When a (001)-oriented surface of ε-cobalt monosilicide (t_film = 13.2 Å) is calculated with LDA (remark: doubtful: it includes the strain energy of another functional's geometry), the surface energy per unit area is 2.4 J m⁻².
When W3Ge2Si4 in Fmm2 is calculated with SevenNet-0 (machine-learned potential), the G_H is 56.96 GPa and the Young's modulus (Voigt–Reuss–Hill average) is 155.3 GPa.
When Pb3Sn in C2/m is calculated with PBEsol, the atomic volume is 29 Å³/atom.
When a neutral Sn vacancy (site 2 of 3) in Sn3Si5Ge8 in P1 (32-atom cell, from the pure elements) is calculated with PBE (remark: doubtful), the energy of formation is 2.4 eV.
We ran LDA on a (11-20)-oriented surface of tantalum(III) nitride in P-6m2 (t_film = 4.4 Å) and found that its surface energy per unit area is 3.7 J m⁻².
We ran HSE03 on LaYO2I2 in Imma and found that its theoretical energy band gap is 4.4 eV.
When Ga4AlP5 in Cm is calculated with HSE06@PBE, the theoretical widest DOS gap near the Fermi level E_F is 2.207 eV and the theoretical electronic gap between occupied and empty levels is 2.207 eV.
In experiments on ZnO (P63mc), the transverse speed of sound is 2.84 km/s (Voigt-Reuss-Hill average of measured elastic constants) and the Debye temperature is 415 K. In experiments on ZnO (zincite, P63mc), the longitudinal speed of sound is 6.4 km/s. We ran PBE on B3 zinc monoxide and found that its longitudinal wave velocity of the polycrystalline aggregate is 5.809 km s⁻¹, its polycrystalline transverse sound velocity is 2.733 km s⁻¹ and its Debye temperature (elastic) is 395.7 K.
We ran PBE on a neutral Hf vacancy defect in HfZr2TiN4 in R3m (32-atom host supercell) and found that its electronic density of states near the Fermi level (within about 0.4 eV) is 0.315 states/eV per atom.
We ran TPSS on GST-124 in R-3m and found that its electronic density of states near the Fermi level (within about 0.4 eV) is 0.460 states/eV per atom.
When a (100)-oriented surface of LiBGeO4 in I-4 (t_film = 11.4 Å) is calculated with RPBE, the theoretical minimum vertical band gap is 3.542 eV.
When In4Se3S in Pm is calculated with PBEsol, the hole effective mass (harmonic mean over directions) is 0.264 m0, the G_H is 19.39 GPa, the Young's modulus (Voigt–Reuss–Hill average) is 48.44 GPa, the maximum zone-centre vibrational frequency of the computational cell is 283.1 cm⁻¹, the formation energy referenced to the Pnnm phases of InS and InSe is 4.002 meV per atom and the Poisson's ratio from the Hill-averaged bulk and shear moduli is 0.249.
We ran WC on orthorhombic nickel monogermanide in Pnma and found that its theoretical energy band gap is 0.0 eV.
We ran PET-OMAD-S (machine-learned potential) on a (11-20)-oriented surface of MgCdSe2 in P3m1 (t_film = 10.7 Å) and found that its surface energy per unit area is 0.4 J m⁻².
We ran PBEsol on spinel ZnIn2O4 in Fd-3m and found that its a-axis length is 8.934 Å, its D_calc is 6.689 g/cc, its mean distance to the closest neighbouring atom is 2.068 Å and its average bond length from Zn to its 4 closest atoms is 2.022 Å.
Experimentally, bulk ZnGeN2 (orthorhombic, Pna21) has a band gap of 3.3 eV. We ran PBE on a (11-20)-oriented surface of zinc germanium dinitride in R3m (t_film = 8.1 Å) and found that its theoretical minimum vertical band gap is 0.432 eV.
We ran PBE on a neutral Ni self-interstitial in CoNi3Si8 in Pm-3m (24-site supercell, all Δμ = 0 relative to the elemental phases) (remark: doubtful: it includes the strain energy of another functional's geometry) and found that its energy of formation is 1.0 eV.
We ran MACE-MPA-0+D3(BJ) (machine-learned potential) on the (010) surface of Bi4PO4Cl in C2/m (7.7 Å film) and found that its surface energy per unit area is 0.7 J m⁻².
We ran HSE06 on a freestanding sheet of Sb2SeTe2 (biaxial strain ε_∥ = +1.2%) and found that its theoretical widest DOS gap near the Fermi level E_F is 0.960 eV and its theoretical electronic gap between occupied and empty levels is 0.960 eV.
When Hf3TiCN3 in R3m is calculated with PET-OMAD-S (machine-learned potential), the compression modulus is 245 GPa.
When neutral antisite Si on the Ge sublattice in CoNiGeSi in Pmn21 (32-site supercell, all Δμ = 0 relative to the elemental phases) is calculated with PBEsol, the energy of formation is -0.5 eV.
When a (110)-oriented surface of W2Mo in Cmme (t_film = 6.4 Å) is calculated with PBEsol, the work function Φ is 4.4 eV.
When a (001)-oriented surface of Mg4Ni3 in C2/m (t_film = 10.7 Å) is calculated with AM05, the electronic density of states near the Fermi level (within about 0.2 eV) is 0.709 states/eV per atom.
When a (110) thin film of YPS (ca. 11 Å thick, outermost oxygen exchanged for selenium) is calculated with HSE06@PBE, the E_vac − E_CBM is 2.2 eV.